Simulation summary

- MoBO4 in I4_1/amd: r2SCAN+U average volume per atom 8.9 Å3/atom
- Ni<sub>6</sub>BeSi<sub>2</sub> in P-62m: GGA-PBE crystal density 7.32 g/cm³, energy of cohesion 5.05 eV atom⁻¹, total DOS at the Fermi energy 0.70 per eV per atom
- KTh<sub>2</sub>Te<sub>6</sub> in Amm2: r2SCAN+rVV10 average volume per atom 35.6 Å3/atom
- TlBe2I5 in P31m: GGA-PBE crystal density 4.38 g/cm³, E<sub>hull</sub> (compound itself excluded from the hull) 40 meV/atom, energy of cohesion 2.57 eV atom⁻¹
- BaAu2O4 in Fmmm: r²SCAN crystal density 8.04 g/cm³, E<sub>hull</sub> (compound itself excluded from the hull) 98 meV/atom, energy of cohesion 4.01 eV atom⁻¹
- PdSeS in P2<sub>1</sub>2<sub>1</sub>2<sub>1</sub>: r2SCAN+rVV10 crystal density 5.86 g/cm³, E<sub>hull</sub> (compound itself excluded from the hull) 14 meV/atom, energy of cohesion 3.73 eV atom⁻¹
- lithium fluoride (LiF) in Immm: r2SCAN+rVV10 formation energy from the elements -3.14 eV atom⁻¹; vs measured: LiF (rock-salt, Fm-3m): formation enthalpy -146.3 kcal/mol
- scandium sesquichloride (Sc<sub>2</sub>Cl<sub>3</sub>) in Pbam: HSE calculated E<sub>g</sub> (direct) 1.26 eV
- KPbF<sub>3</sub> in R3c, compare: mixture: GGA-PBEsol GGA-PBEsol atomic volume 19.56 Å3/atom, energy of formation ΔE<sub>f</sub> (GGA-PBEsol) -2.485 eV atom⁻¹
- ZrMn6Ga6 in Amm2: r²SCAN crystal density 7.02 g/cm³, E<sub>hull</sub> (compound itself excluded from the hull) 64 meV/atom, energy of cohesion 3.48 eV atom⁻¹, total DOS at the Fermi energy 0.60 per eV per atom
- scheelite-type PWO in I4<sub>1</sub>/a: HSE calculated E<sub>gap</sub> 4.43 eV; vs measured: band gap 4.7 eV (thermoluminescence and photocurrent)
- CuFe<sub>2</sub>CrS<sub>5</sub> in P2<sub>1</sub>/m: r²SCAN crystal density 3.79 g/cm³, E<sub>hull</sub> (compound itself excluded from the hull) 35 meV/atom, energy of cohesion 4.16 eV atom⁻¹
- Bi2MnS4 in P-1: GGA-PBE magnetic moment per atom 0.00 μB/atom
- K2RuSbO6 in R-3: r²SCAN crystal density 4.41 g/cm³
- Cd2(OH)4·3H2O in C2: HSE calculated E<sub>g</sub> (direct) 4.35 eV
- TlAgF6 in R-3: r²SCAN average volume per atom 14.4 Å3/atom